r2SCAN+SOC predicts that Cu2HgPbSe4 (space group I-42m) has a volume of 25 Å³/atom. GGA-PBEsol gives Lu8Si5C (space group I-4) (on the lattice of Sc8Si5C) (remark: without LO-TO splitting) a highest zone-center phonon of 441 cm-1. optB88-vdW gives trigonal ordered In0.25Al0.75Sb0.25As0.75 (space group No. 156) ((10-10) biaxial strain, ε = -3%) a volume of 26 Å³/atom. SOGGA gives tetragonal TiAuZn (space group No. 99) a volume of 15 Å³/atom. r²SCAN predicts that Ga4N3As (space group P3m1) has a density of 5.963 g/cm³, a mean distance to the nearest neighbour of 2.006 Å, a lattice constant a of 3.363 Å, a lattice constant c of 11.26 Å and a mean distance from the N site to its 4 nearest neighbours of 2.006 Å. Experimentally, C2HgN2 (I-42d) has a highest zone-centre phonon of 2194 cm⁻¹ (infrared spectroscopy). r2SCAN+D3(BJ) predicts that C2HgN2 (space group I-42d) (remark: without LO-TO splitting) has a highest zone-center phonon of 2266 cm-1. PET-OMat-S (machine-learned potential) gives NbWRu6Si4 (space group I4/mmm) (at 6 GPa) a lowest optical phonon at the zone centre (negative if imaginary) of 71.76 cm⁻¹. vdW-DF2 gives orthorhombic PbSnSeTe (space group No. 25) a volume of 36 Å³/atom. DD-r2SCANH predicts that rhombohedral KScSe2 (space group No. 166) has a calculated band gap of 2.8 eV. GGA-PBEsol gives monoclinic ordered Sn0.5Si0.5SSe (space group No. 5) a transverse speed of sound in a polycrystal of 1.699 km/s and an elastic Debye temperature of 188.4 K. Measurements on HfSe2 (P-3m1) at ambient pressure find a band gap of 1.1 eV. HSE06+D3(BJ) gives 1T-HfSe2 (at 1 gigapascals) a calculated band gap of 0.6 eV. MS1 gives PrMn2Ge2 (space group I4/mmm) a calculated band gap of 0.0 eV.